| crystal | space group | system | experiment | method | remark | result |
|---|---|---|---|---|---|---|
| Be1 Hg4 S4 Se1 | R3m | - | - | MS1 | doubtful: it includes the strain energy of another functional's geometry | formation energy -0.23 eV/atom |
| boron nitride | F-43m | ε_[001] = -1%, uniaxial | - | DFT (LDA) | - | energy relative to the unstrained cell 1.359 meV/atom; uniaxial stress, positive in tension -7.546 GPa |
| CsKNa2Te2 | P4mm | +2.4% biaxial strain in the (110) plane, other dimensions held | - | PET-OMat-S (machine-learned potential) | - | energy relative to the unstrained cell 4.484 meV/atom; mean in-plane stress, positive in tension 0.713 GPa |
| Y2Ir2In | Immm | +1.5% biaxial strain in the (100) plane | - | SCAN | - | density of states within about 0.2 eV of the Fermi level 0.651 states/eV per atom |
| In1 N7 Sc6 | I4/mmm | - | - | DFT (r2SCAN) | - | electron effective mass 0.27 m_e |
| YBi2O4Br | P4/mmm | - | - | DFT (r2SCAN) | doubtful | lattice thermal conductivity along the c axis at 300 K 1.711 W/(m K) |
| Cu2 Hg1 Sn1 Te4 | I-42m | (001) in-plane biaxial strain of +1.5% | - | r²SCAN0 | - | calculated band gap 1.19 eV |
| V1 W1 | Amm2 | cell parameters taken from TiW | - | DFT (PBEsol) | - | resistivity at 300 K 15.9 μΩ cm |
| Cd1 Mg2 Se1 Te3 Zn1 | Amm2 | - | - | DFT (r2SCAN) | - | hole mass (harmonic mean over directions) 0.367 m_e |
| Cd1 Mn1 Se2 | Pmm2 | - | - | DFT (PBEsol) | not the ground state | shear modulus (Hill average) 13.82 GPa; Young's modulus (Hill average) 38.23 GPa; largest spin moment on one atom 4.354 μB; Poisson's ratio (Hill average) 0.383; longitudinal speed of sound in a polycrystal 3.767 km/s; transverse speed of sound in a polycrystal 1.639 km/s |
| Al1 Co2 Si2 | P-3m1 | - | - | hybrid DFT (HSE06) | - | formation energy -0.36 eV/atom |
| Ni5 Ta1 | Cmmm | - | - | MS-B86bl | - | formation energy -0.21 eV/atom |
| Ca3WO6 | P21/c | +0.75% shear strain between [100] and [010] | - | DFT (PBEsol) | - | lowest optical phonon at the zone centre (negative if imaginary) 72.44 cm⁻¹; mean electronic relative permittivity 4.424; long-wavelength refractive index (mean over directions) 2.103 |
| As5 Ga6 In1 Sb2 | Imm2 | P = 3 GPa | - | PET-OMat-S (machine-learned potential) | - | lowest optical phonon at the zone centre (negative if imaginary) 27.85 cm⁻¹ |
| MoPt | P4/mmm | - | - | vdW-DF2 | without LO-TO splitting | highest zone-center phonon 161 cm-1 |
| Ge1 Si7 V1 W3 | P4mm | - | - | DFT (PBEsol) | - | formation energy -0.43 eV/atom |
| Cd1 Pb1 Se4 Sn2 | Pmmm | - | - | DFT (LDA) | - | formation energy -0.43 eV/atom |
| K1 Mg1 Sb1 | P4/nmm | - | volume 31.65 Å³/atom (diffraction) | DFT (LDA) | - | volume 29.4 Å³/atom |
| Li1 Na1 Se1 | P4/nmm | - | - | hybrid DFT (HSE06) | - | calculated smallest direct gap 3.414 eV |
| Cl6 Cs2 Ge1 Mg1 | Fm-3m | cell parameters taken from Cs2CdGeCl6 | - | hybrid DFT (HSE06) | - | lowest optical phonon at the zone centre (negative if imaginary) -61.85 cm⁻¹ |
| Ag1 Na1 Se1 | Cmme | - | - | PET-MAD-S 1.6+D3(BJ) (machine-learned potential) | doubtful: it relaxed to a cell whose proportions differ from the given one's by over 8% | lowest optical phonon at the zone centre (negative if imaginary) 19.89 cm⁻¹ |
| B2 Co3 Y1 | P6/mmm | - | volume 11.18 Å³/atom (diffraction) | hybrid DFT (HSE06) | - | volume 10.5 Å³/atom |
| Ba2 Ge1 | Fm-3m | - | - | DFT (r2SCAN) | - | calculated band gap 0.17 eV |
| Hf1 Ni1 Pd1 Pt1 | Pmmm | - | - | PBEsol+DMFT | - | calculated band gap 0.00 eV |
| Rh2 Ta1 V5 | P-4m2 | - | - | OFR2 | doubtful: it includes the strain energy of another functional's geometry | formation energy -0.31 eV/atom |
| Pt2 Ru1 Sc3 | C2/m | - | - | hybrid DFT (HSE06) | doubtful: the cells may differ in a second way, such as a distortion that only some of them made, so their differences needn't come from the stated change | density of states within about 0.4 eV of the Fermi level 0.319 states/eV per atom |
| Cs1 La1 O2 | R-3m | - | - | DFT (r2SCAN) | - | formation energy -2.85 eV/atom |
| S2 Se1 Te1 Zn4 | Amm2 | - | - | WC | - | formation energy -0.62 eV/atom |
| Ba3 Bi2 Fe1 O9 | P-3m1 | under +2.25% shear between [11-20] and [1-100] | - | HISS | - | calculated band gap 0.00 eV |
| Cu1 Pt1 Sr1 | P-6m2 | - | - | r²SCAN+SOC | - | density of states within about 0.2 eV of the Fermi level 0.373 states/eV per atom; mean Fermi velocity 6.673 10⁵ m/s |
| Cd2 Se3 Zn1 | P3m1 | ε_[0001] = -3%, uniaxial | - | hybrid DFT (HSE06) | - | mean transverse strain 0.920 % |
| Hf4 Pt1 Zn1 | P4/mmm | - | - | PET-MAD-S 1.6 (machine-learned potential) | - | volume 19.4 Å³/atom |